Simulation summary

According to r2SCAN meta-GGA, Sc$_{2}$GeO$_{5}$ [Amm2] has a K$_{0}$ of 169 GPa.
At the r2SCAN meta-GGA level, SrPtCd$_{4}$ [P$\bar{6}$m2] shows a K$_{0}$ of 65 GPa.
According to r2SCAN meta-GGA, B2 ScCd [Pm$\bar{3}$m] has a K$_{0}$ of 74 GPa.
According to r2SCAN+rVV10, Sc$_{7}$Ge$_{2}$Te$_{2}$ [Imm2] has a K$_{0}$ of 79 GPa.
At the r2SCAN meta-GGA level, Sr$_{3}$ZnO$_{4}$ [R$\bar{3}$c] shows a K$_{0}$ of 92 GPa.
At the r2SCAN meta-GGA level, Y2WO6 [P2/c] shows a K$_{0}$ of 165 GPa.
At the r2SCAN meta-GGA level, Co$_{2}$Ir [Cmcm] shows a K$_{0}$ of 221 GPa.
According to r2SCAN+U, CaCu$_{2}$O$_{3}$ [Pmmn] has a K$_{0}$ of 64 GPa.
At the r2SCAN meta-GGA level, Zr$_{3}$Sn$_{4}$Sb$_{2}$ [C2] shows a K$_{0}$ of 96 GPa.
At the r2SCAN+U level, NaV$_{3}$O$_{5}$(PO$_{4}$)$_{2}$ [Pna2$_{1}$] shows a K$_{0}$ of 34 GPa.
At the r2SCAN+rVV10 level, NbS3-HP [P21/m] shows a K$_{0}$ of 47 GPa.
According to r2SCAN meta-GGA, Hf5TaFe6 [Cmmm] has a K$_{0}$ of 167 GPa.
At the r2SCAN meta-GGA level, Mo$_{3}$Cr [Fm$\bar{3}$m] shows a K$_{0}$ of 228 GPa.
At the r2SCAN+rVV10 level, Ba$_{3}$Ag$_{2}$ [I4/mmm] shows a K$_{0}$ of 20 GPa.
According to r2SCAN meta-GGA, NaFe$_{4}$Sb$_{12}$ skutterudite has a K$_{0}$ of 71 GPa. Experimentally, it has a bulk modulus of 94 GPa (filled skutterudite, 300 K, high-pressure synchrotron powder XRD).
According to r2SCAN meta-GGA, Gd$_{2}$ZrO$_{5}$ [C2/c] has a K$_{0}$ of 156 GPa.
According to r2SCAN+U, MgMnF$_{6}$ [R$\bar{3}$] has a K$_{0}$ of 32 GPa.
According to r2SCAN+rVV10, ordered W$_{0.75}$Mo$_{0.25}$Se$_{2}$ [P$\bar{6}$m2] has a K$_{0}$ of 52 GPa.
At the r2SCAN+rVV10 level, Mg$_{2}$Cd$_{2}$TeSe$_{3}$ [C2] shows a K$_{0}$ of 49 GPa.
According to r2SCAN meta-GGA, CoBe [Pm-3m] has a K$_{0}$ of 208 GPa.
At the r2SCAN meta-GGA level, monazite-type BiPO4 [P21/c] shows a K$_{0}$ of 108 GPa. As measured, it has a bulk modulus of 101 GPa (monazite-type monoclinic (phase II), 300 K, high-pressure powder XRD).
At the r2SCAN meta-GGA level, Hf$_{2}$GaSi [P2$_{1}$/m] shows a K$_{0}$ of 145 GPa.
At the r2SCAN+U level, MgNi$_{4}$O$_{8}$ [Imm2] shows a K$_{0}$ of 148 GPa.
According to r2SCAN meta-GGA, TaNb$_{2}$Mo$_{2}$ [Cmcm] has a K$_{0}$ of 217 GPa.
At the r2SCAN+U level, MnAlGeO$_{5}$ [Pnnm] shows a K$_{0}$ of 126 GPa.
At the r2SCAN meta-GGA level, TiWTc$_{2}$ [Fm$\bar{3}$m] shows a K$_{0}$ of 276 GPa.
At the r2SCAN meta-GGA level, BaZn(CO3)F2 [P63/m] shows a K$_{0}$ of 70 GPa.
At the r2SCAN meta-GGA level, Sr$_{2}$LaSi$_{4}$ [Immm] shows a K$_{0}$ of 58 GPa.
At the r2SCAN meta-GGA level, Mg$_{2}$RuSn [P6$_{3}$/mmc] shows a K$_{0}$ of 91 GPa.
According to r2SCAN meta-GGA, K3Au7 [Cmmm] has a K$_{0}$ of 57 GPa.
At the r2SCAN meta-GGA level, CoBe$_{2}$ [Cmcm] shows a K$_{0}$ of 185 GPa.
At the r2SCAN meta-GGA level, HfCoGe [Pnma] shows a K$_{0}$ of 164 GPa.